With HSE06@PBE, we obtain for the GaAlAs2 (11-20) surface (P3m1, #156) (8.0 Å film) a calculated direct band gap of 2.423 eV. As measured, MgZnO2 (alloy, P63mc) has a band gap of 4.5 eV (film). Calculations on MgZnO2 (P3m1, #156) with DFT-PBE yield a calculated direct band gap of 1.558 eV. Calculations on the B2 RuTi (110) surface (12.9 Å film) with DFT-PBEsol yield an E_surf of 2.8 J/m^2. Calculations on a freestanding sheet of Hf2S3Se (Cm, #8) (1 layer) with MACE-MPA-0+D3(BJ) (machine-learned potential) yield an energy of cleavage of 0.4 J/m^2. Calculations on the B33 ZrNi (110) surface (6.3 Å film) with MACE-MPA-0 (machine-learned potential) yield an E_surf of 1.9 J/m^2. Calculations on Al6WO12 (R-3, #148) with MACE-MPA-0 (machine-learned potential) yield a bulk elastic modulus of 211 GPa. Calculations on a neutral Ag vacancy in rock-salt AgCl (Fm-3m, #225) (32-atom cell) with DFT-PBEsol yield a mean outward displacement of first-shell atoms from the defect site of 0.077 Å and a largest atomic shift in the host crystal of 0.077 Å. With DFT-PBEsol, we obtain for the Ru2GaP (100) surface (P21, #4) (9.4 Å film) a work function of 4.7 eV. Calculations on a film with its surfaces parallel to the (001) planes of AlAs (about 8 Å thick) with WC yield a D(E) averaged from about 0.2 eV below to about 0.2 eV above EF of 0.533 states/eV per atom. Calculations on the In5P3Sb2 (11-20) surface (R3m, #160) (4.3 Å film) with DFT-PBEsol yield an E_surf of 0.4 J/m^2. Calculations on Na2HgO2 (I4/mmm, #139) with DFT-PBE yield a ΔEf of -1.1 eV atom⁻¹. With PET-OMat-S (machine-learned potential), we obtain for Ni2InSb (Pmn21, #31) a ΔEf of -0.1 eV atom⁻¹.